Crystal  Space group  Case  Theory  Remark  Result  lab value
Ni3CoSi8  Pmmm, orthorhombic  -  revTPSS  -  electronic density of states near the Fermi level (within about 0.4 eV) 0.189 states/eV per atom  -
AlB7N8  Cmm2  -  PET-OMat-S+D3(BJ) (machine-learned potential)  -  formation energy -1.17 eV per atom  -
WN (tungsten mononitride)  P6_3mc, hexagonal  +3% equibiaxial strain in (0001)  LDA (VWN)  -  electronic density of states near the Fermi level (within about 0.2 eV) 0.748 states/eV per atom; average Fermi velocity 3.548 10⁵ m/s  -
NbAs (niobium arsenide)  I4_1md, tetragonal  -  CHGNet 0.3.0 (machine-learned potential)  -  G_VRH 30.02 GPa; Hill-averaged Young's modulus 84.80 GPa; C11 218.5 GPa; C12 176.9 GPa; C13 136.9 GPa; C33 163.9 GPa  -
TiZrSe4  P2/m, monoclinic  -0.5% equibiaxial strain in (100)  PBE+D3(BJ)  -  volume 22.2 Å³ per atom  unstrained TiZrSe4 (P2/m): volume 23.13 Å³/atom (diffraction)
Cd5S2SeTe2  R3m, rhombohedral  -  PBEsol  -  volume 29.1 Å³ per atom  -
Al4PAs3  Pmm2, orthorhombic  -  PET-MAD-S 1.6 (machine-learned potential)  -  bulk elastic modulus 70 GPa  -
HgCd4Se5  R3m, rhombohedral  -  Stillinger-Weber (force field)  -  volume 27.8 Å³ per atom  -
Zn2SO4  P2/c  -0.75% biaxial strain in the (001) plane  LDA  -  theoretical E_g (direct) 3.230 eV  -
GeBi2STe3  -  sheet  LDA  doubtful  CBM depth below vacuum 5.19 eV  -
SnWS3Se  -  2D slab  r²SCAN  doubtful  work function φ 6.00 eV  -
Nb2HfN3  I4/mmm, tetragonal  under uniaxial strain of +2% in the [001] direction  PET-MAD-S 1.6 (machine-learned potential)  -  strain energy E_s 4.663 meV atom⁻¹; uniaxial stress (+ tensile, − compressive) 6.643 GPa  -